DFT results

r²SCAN+rVV10 run on W2Ir3B5 (Imm2) finished: shear modulus = 201 GPa, Young's modulus = 502 GPa
r²SCAN+rVV10 run on Os4Te3Se2S3 (R3) finished: density = 10.64 g/cm³, energy above competing phases = 66 meV/atom, cohesive energy = 4.97 eV/atom
PBEsol run on Ni2BeSi (Fm-3m) finished: energy of formation = -0.59 eV per atom
Boltzmann equation in r²SCAN+rVV10 run on Na2MgSi (P6_3/mmc), temperature: 300 finished: mean lattice thermal conductivity at 300 K by the Boltzmann equation in r2SCAN = 2.88 W/(m K), lattice thermal conductivity in its worst direction at 300 K by the Boltzmann equation in r2SCAN = 2.29 W/(m K), ratio of the best direction's lattice thermal conductivity to the worst's at 300 K by the Boltzmann equation in r2SCAN = 1.39, mean width of the phonons, as a share of their frequency, at 300 K by the Boltzmann equation in r2SCAN = 3.04 %, share of the lattice thermal conductivity that is tunnelling between modes at 300 K by the Boltzmann equation in r2SCAN = 8.81 %
r²SCANh run on YMg5Al9C10 (P1) finished: calculated least direct gap = 2.47 eV, calculated band gap with spin-orbit coupling = 2.36 eV, density = 3.21 g/cm³, energy above competing phases = 40 meV/atom
HSE06 run on CuNbO3 (R-3c) finished: calculated least direct gap = 1.54 eV, density = 6.19 g/cm³, energy above competing phases = 98 meV/atom [observed: CuNbO3 (C2/m): smallest direct gap = 2.09 eV (powder, diffuse reflectance)]
r²SCAN+rVV10 run on ScTi2Co2Sb3 (Pmn2_1) finished: volume = 18.8 Å³ per atom
r²SCAN run on NaCoGe2O6 (Cm) finished: density = 4.53 g/cm³, energy above competing phases = 13 meV/atom, cohesive energy = 4.79 eV/atom
r²SCAN run on V6O7 (Fm-3m) finished: largest atomic moment = 0.87 μB, magnetisation = 0.00 T, size of the spin polarisation at Fermi level = 6 %, lead of parallel spins over the best other order = -28.3 meV per magnetic atom
AMSET without the carriers' screening of phonons (r²SCAN's bands fitted to HSE06's, with spin-orbit coupling) run on Ba3MgTe2S3 (P-62m), temperature: 600, bands: hse06, carriers: electrons, doping: 19 finished: Seebeck coefficient with 10¹⁹ electrons per cm³ at 600 K by AMSET = -430 μV/K, peak power factor with electrons at 600 K by AMSET = 28.4 μW/(cm K²), peak power factor with electrons at 600 K by AMSET along the best axis = 85.4 μW/(cm K²), ratio of the best axis's peak power factor with electrons at 600 K by AMSET to the worst axis's at that doping = 1000, peak figure of merit with electrons at 600 K for an assumed lattice = 1.07
r²SCAN+rVV10 run on LiGaSb2 (Pca2_1) finished: net moment = 0.00 μB per atom
HSE06 run on KTlBaZn2Si2Te8 (P222) finished: energy of formation = -0.68 eV per atom